DFT results

Cd2 O14 P4 Si1 (C2/c) by r2SCAN → V/N 13.0 Å³ per atom
chalcopyrite-type BeSiP2 by r2SCAN+rVV10 → V/N 16.6 Å³ per atom
ordered CuInSe1.5S0.5 (C2) by r2SCAN+rVV10 → V/N 23.3 Å³ per atom
Mg7 O64 Sn1 Zn56 (Cm) by r2SCAN → V/N 11.9 Å³ per atom
Cu2 Ge1 Te4 Zn1 (I-42m) by HSE06 → V/N 27.5 Å³ per atom
dolomite-type CaSn(BO3)2 by r2SCAN → V/N 11.0 Å³ per atom; vs observed: volume = 10.96 Å³/atom (diffraction)
Ca16 Mo15 O48 Si1 (P-1) by r2SCAN+U → V/N 11.8 Å³ per atom
As7 In24 O56 V1 (C2) by r2SCAN → V/N 11.5 Å³ per atom
Co8 Fe4 Ga1 Si3 (R-3m) by r2SCAN → V/N 11.1 Å³ per atom
As1 Ga8 Mg4 N15 Sn4 (Cm) by r2SCANh → V/N 13.1 Å³ per atom
ordered Ba0.875Sr0.125GeO3 (P1) by HSE06 → V/N 17.0 Å³ per atom
Ir1 Mg1 Os1 Ta1 (F-43m) by r2SCAN → V/N 15.3 Å³ per atom
TaCu3 (P4/mmm) by r2SCAN → V/N 13.1 Å³ per atom
Cu4 Nd1 Si2 (Cmmm) by r2SCAN → V/N 15.0 Å³ per atom
rock-salt lanthanum mononitride (Fm-3m) by r2SCAN → V/N 18.7 Å³ per atom; vs observed: volume = 18.50 Å³/atom (diffraction)
As2 Ga2 O7 Sr1 (R32) by HSE06+D3 → V/N 15.8 Å³ per atom
Ca1 Mg1 Zn1 (Amm2) by r2SCAN → V/N 23.7 Å³ per atom
YNiGa (Pnma) by r2SCAN+rVV10 → V/N 17.6 Å³ per atom
fluorite-type cobalt disilicide (Fm-3m), no spin by r2SCAN → V/N 12.5 Å³ per atom; vs observed: CoSi2 (Fm-3m): volume = 12.87 Å³/atom (diffraction)
Ca1 Ga2 Te4 (Cccm) by r2SCAN → V/N 31.9 Å³ per atom
AgNiPd2O6 (Cmmm) by r2SCAN → V/N 10.9 Å³ per atom
Co2 Fe1 Ga3 (P4/mmm) by r2SCAN → V/N 12.0 Å³ per atom
As2 C3 Ti5 (R-3m) by r2SCAN → V/N 12.6 Å³ per atom
Ca1 In1 Rh1 (Pnma) by r2SCAN+rVV10 → V/N 21.5 Å³ per atom
metallic silver (Ag), no spin by r2SCAN → V/N 17.3 Å³ per atom; vs observed: Ag (Fm-3m): volume = 17.06 Å³/atom (diffraction)
Nb2 Ta3 Ti1 (Cmmm) by r2SCAN → V/N 17.9 Å³ per atom
Ho1 Pr2 Si2 (P4/mbm) by r2SCAN → V/N 25.9 Å³ per atom
Ag1 Cd1 In1 S3 (I-42d) by r2SCAN → V/N 24.8 Å³ per atom
rhombohedral perovskite praseodymium orthoaluminate by r2SCAN → V/N 10.7 Å³ per atom; vs observed: volume = 10.78 Å³/atom (diffraction)
ordered Sn0.2Si0.8Te0.8Se0.2 (R3m) by vdW-DF-cx → V/N 24.9 Å³ per atom
Fe2 O5 Sr2 (Fmmm) by r2SCANh → V/N 13.5 Å³ per atom; vs observed: Fe2 O5 Sr2 (Ima2): volume = 13.57 Å³/atom (diffraction)
Ga3 Mo1 Ru4 (I4/mmm) by r2SCAN → V/N 13.8 Å³ per atom